In3Te2S, sheet | PBE | ionisation energy 5.64 eV
InGaAlAs3 (P3m1), (11-20) surface, 8.1 Å film | PBEsol | ionisation energy 5.10 eV
CIn₂O (P3m1), (112̄0) facet, thickness t = 7.4 Å | PBE | ionisation energy 4.90 eV
In₂NP (P3m1), (112̄0) facet, thickness t = 9.7 Å | PW91 | ionisation energy 5.05 eV
wurtzite SiGe (P63mc), (11-20) surface, 7.9 Å film, hydrogen-capped | r2SCAN | ionisation energy 4.96 eV
potassium sulfide (K₂S₃) (Cmc2₁), (100) facet, thickness t = 3.7 Å | PBE | ionisation energy 4.77 eV
B2NP (P3m1), (11-20) surface, 4.3 Å film | revPBE | ionisation energy 5.22 eV
rutile O₂Ti (P4₂/mnm), (001) facet, thickness t = 14.6 Å | PBE | ionisation energy 5.96 eV; vs expt.: ionisation energy 7.36 eV (single crystal, (001) face, photoelectron spectroscopy)
scandium indium aluminum nitride (Sc₂InAl₃N₆) (P31m), (101̄0) facet, thickness t = 4.9 Å | PBEsol | ionisation energy 4.38 eV
SiSSe (P3m1), sheet, 2 layers | PBE+D3(BJ) (remark: doubtful) | ionisation energy 5.33 eV
HSi₃, sheet | HSE06 | ionisation energy 5.23 eV
2H-SSeW (P6₃mc), sheet, thickness 1 layer | PBE (remark: doubtful) | ionisation energy 5.80 eV
SnS (Pnma), (010) surface, 4.0 Å film | PBEsol | ionisation energy 5.19 eV; vs expt.: SnS (Pnma): ionisation energy 4.71 eV (single crystal, 300 K, XPS)
Sb₂SeTe₂, sheet | PBEsol (remark: doubtful) | ionisation energy 5.48 eV
FeH₄MnO₄ (P2/m), sheet, thickness of 2 layers | HSE06 (remark: not the ground state) | ionisation energy 2.84 eV
SnS2 (I-42d), (110) surface, 9.5 Å film | PBE | ionisation energy 6.08 eV; vs expt.: SnS2 (P-3m1): ionisation energy 6.54 eV